DFT results

Na4ZnP2 [R-3m, rhombohedral] was studied in r²SCAN+rVV10, where its mean atomic volume equals 25 A^3/atom. Within r²SCAN, Ba2AlSbO6 [Fm-3m] is found to have a mean atomic volume of 13 A^3/atom. Tl4OBr2 [I4/mmm, tetragonal] was studied in r²SCAN, where its mean atomic volume equals 34 A^3/atom. Within r²SCAN, LuGeF7 [P21] is found to have a mean atomic volume of 13 A^3/atom. CaTl5PbH [P4/nmm, tetragonal] was studied in r²SCAN, where its mean atomic volume equals 27 A^3/atom. Within r²SCAN, CsRbSnO3 [C2/c, monoclinic] is found to have a mean atomic volume of 21 A^3/atom. CsKHfCl6 [F-43m, cubic] was studied in r²SCAN, where its mean atomic volume equals 30 A^3/atom. Rh2O3(II)-type In2O3 was studied in r²SCAN, where its mean atomic volume equals 12 A^3/atom. Measurements on In2O3 (R-3c) find a volume of 12.61 Å³/atom (diffraction). Within r²SCAN, VMnCo3Sn [P3m1, trigonal] is found to have a mean atomic volume of 13 A^3/atom. Within r²SCAN+D4, As2Xe [P63/mmc, hexagonal] is found to have a mean atomic volume of 34 A^3/atom. Within r²SCAN, NaIrPbH6 [F-43m] is found to have a mean atomic volume of 11 A^3/atom. Within r²SCAN, Ba2MgReO6 [Fm-3m, cubic] is found to have a mean atomic volume of 13 A^3/atom. Experimentally, it has a volume of 13.21 Å³/atom (diffraction).